DFT results

According to LDA, RuO2 (P42/mnm) has a volume of 10.0 Å³/atom. In the lab, it shows a volume of 10.45 Å³/atom (diffraction).